Task: estimate the PET-OMat-S (machine-learned potential) result for BaZnTiSe4 (P4/nbm).
Answer: volume 30.5 Å³ per atom

Q: What does HSE06 give for OsCr3S4 (P-1)?
A: The volume is 13.8 Å³ per atom.

Task: estimate the PET-OMat-S (machine-learned potential) result for In2ZnMgAs2Se2 (Pm).
Answer: volume 27.7 Å³ per atom

Q: What does HSE06 give for TaSr2NO3 (Cmcm)?
A: The volume is 14.7 Å³ per atom.

Task: estimate the LDA result for AlPt2 (Pnma).
Answer: volume 14.2 Å³ per atom

Q: What does r²SCAN+rVV10 give for CoSeCl (C2/m)?
A: The volume is 18.9 Å³ per atom.

Task: estimate the r2SCAN result for Sn2AuPdLa (P4/nmm).
Answer: volume 23.5 Å³ per atom

Q: What does MACE-MPA-0 (machine-learned potential) give for WSr2O4 (Fmmm)?
A: The volume is 14.8 Å³ per atom.

Task: estimate the r2SCAN result for Rh4MnHf5 (P4/mmm).
Answer: volume 16.8 Å³ per atom

Task: estimate the PBEsol+U result for TiCuNaF6 (P312).
Answer: volume 12.3 Å³ per atom

Q: What does rVV10 give for silicon monotelluride (P-3m1)?
A: The volume is 26.8 Å³ per atom.

Task: estimate the SevenNet-0+D3(BJ) (machine-learned potential) result for HgCd2Te3 (Cmc21).
Answer: volume 35.0 Å³ per atom

Q: What does r2SCAN give for ordered Ta0.75Nb0.25Ru3 (Im-3m)?
A: The volume is 14.5 Å³ per atom.

Task: estimate the PET-MAD-S 1.6 (machine-learned potential) result for HgPo (P3121).
Answer: volume 34.4 Å³ per atom
As measured, HgPo (Fm-3m) has a volume of 30.52 Å³/atom (diffraction).

Task: estimate the CHGNet 0.3.0+D3(BJ) (machine-learned potential) result for orthorhombic CuGeO3 (Pmma) (remark: not the ground state).
Answer: volume 11.8 Å³ per atom
In the lab, it shows a volume of 11.95 Å³/atom (diffraction).

Task: estimate the r2SCAN result for Sn3Sc4Mg2Si (Amm2).
Answer: volume 22.1 Å³ per atom